Computed values

DFT (LDA) gives Pb2TiRuO6 (Fm-3m) a total DOS at the Fermi energy of 0.591 states/eV per atom and a maximum spin magnetic moment on a single atom of 0.000 μB.

rev-vdW-DF2 gives 1T-PtSe2 a total DOS at the Fermi energy of 0.271 states/eV per atom and an average electron speed at the Fermi level of 3.686 10⁵ m/s.

DFT-PBEsol predicts that Cs2LiTiF6 (Fm-3m) (P = 3 GPa) has a total DOS at the Fermi energy of 1.357 states/eV per atom, a spin polarization ratio near the Fermi energy of 100 % and a maximum spin magnetic moment on a single atom of 0.886 μB.

DFT (LDA) gives Bi2NbS3 (P-3m1) (at 1 GPa) (remark: doubtful) a total DOS at the Fermi energy of 0.624 states/eV per atom.

DFT-r2SCAN gives SrCuNiAs2 (I-4m2) (uniaxially strained by +3% along [100]) a total DOS at the Fermi energy of 0.406 states/eV per atom, a strain energy per atom of 4.802 meV per atom and a σ_uniaxial (tensile > 0) of 2.419 GPa.

r²SCAN+SOC gives CoSb6Te2 (P-62m) (P = 4 GPa) (remark: doubtful) a total DOS at the Fermi energy of 0.605 states/eV per atom.

DFT-PBE gives HfCoNiSi2 (I-4m2) a total DOS at the Fermi energy of 0.631 states/eV per atom, a spin polarization ratio near the Fermi energy of 6.48 % and a maximum spin magnetic moment on a single atom of 0.405 μB.

DFT-r2SCAN predicts that PtPdNi2Si4 (Pm) has a total DOS at the Fermi energy of 0.344 states/eV per atom.

revTPSS gives bcc In a total DOS at the Fermi energy of 0.455 states/eV per atom.

DFT (LDA) predicts that CoNi3Si4 (R3) has a total DOS at the Fermi energy of 0.247 states/eV per atom.

DFT-PBEsol gives Mo a total DOS at the Fermi energy of 0.582 states/eV per atom, an average electron speed at the Fermi level of 8.237 10⁵ m/s, an isotropic shear modulus μ (Hill approximation) of 126.5 GPa, a Hill-averaged Young's modulus of 330.2 GPa, a c11 of 497.2 GPa and a c12 of 173.8 GPa. Measurements on it find a shear modulus of 116 GPa (bcc), a Young's modulus of 324 GPa (bcc, 298 K), a C11 of 460 GPa (single crystal, 293 K, ultrasonic) and a C12 of 163 GPa (body-centered cubic, quoted earlier experiment).

DFT (LDA) gives FeRu3Zn2Pb2 (I4mm) a total DOS at the Fermi energy of 0.943 states/eV per atom, a spin polarization ratio near the Fermi energy of -50.19 % and a maximum spin magnetic moment on a single atom of 2.419 μB.